DFT results

MgZnO2 (magnesium zinc oxide) [R3m, No. 160], -4.5% biaxial strain in the (0001) plane / PET-MAD-S 1.6+D3(BJ) (machine-learned potential) / volume: 11 Å³ per atom
BAlP2 [P-4m2, No. 115] / LDA / volume: 16 Å³ per atom
GaAlO3 (gallium aluminum oxide) [R3m, No. 160], -0.8% biaxial strain in the (11-20) plane / PBE / volume: 10 Å³ per atom
silver metaantimonate [Fd-3m, No. 227] / PBEsol / volume: 14 Å³ per atom; vs expt.: volume = 13.44 Å³/atom (298 K, diffraction)
InAlSb2 (indium aluminum antimonide) [P3m1, No. 156] / revPBE / volume: 34 Å³ per atom
Ba2Zr6BCl17 [I4/m], at 0.5 GPa / MACE-MPA-0+D3(BJ) (machine-learned potential) / volume: 25 Å³ per atom; vs expt.: Ba2Zr6BCl17 (I4/m) at ambient pressure: volume = 25.01 Å³/atom (diffraction)
Zn2SnS3 [P-3m1] / PET-OMat-S (machine-learned potential) / volume: 19 Å³ per atom
intermetallic FeCo3 [P-3m1, No. 164], P-3m1 order with 25% unlike pairs / PBEsol / volume: 11 Å³ per atom
Pb2HfZrO6 (lead hafnium zirconium oxide) [P4mm, No. 99], +0.8% biaxial strain in the (110) plane / SevenNet-l3i5+D3(BJ) (machine-learned potential) / volume: 15 Å³ per atom
Sr2GaSbO6 [P4/mmm, No. 123] / MACE-MPA-0 (machine-learned potential) / volume: 13 Å³ per atom
AgAsO3 [R3m, No. 160] / PBEsol (remark: doubtful) / volume: 14 Å³ per atom; vs expt.: AgAsO3 (Pca21): volume = 13.57 Å³/atom (diffraction)
rock-salt TiN [Fm-3m], +0.75% biaxial strain in the (001) plane / MEAM (force field) / volume: 10 Å³ per atom; vs expt.: unstrained TiN (Fm-3m): volume = 9.51 Å³/atom (diffraction)
Al2SeS [P-6m2, No. 187], -1.2% biaxial strain in the (0001) plane / PET-OMAD-S+D3(BJ) (machine-learned potential) / volume: 21 Å³ per atom
Sr2HfTiO6 (strontium hafnium titanium oxide) [I4/m, No. 87] / LDA / volume: 12 Å³ per atom
AlB7N8 [Cmm2, No. 35] / GFN1-xTB (tight binding) (remark: doubtful: it relaxed to a cell whose proportions differ from the given one's by over 8%) / volume: 10 Å³ per atom
rubidium trifluorocadmate [Pm-3m, No. 221], -0.75% biaxial strain in the (110) plane / CHGNet 0.3.0+D3(BJ) (machine-learned potential) / volume: 18 Å³ per atom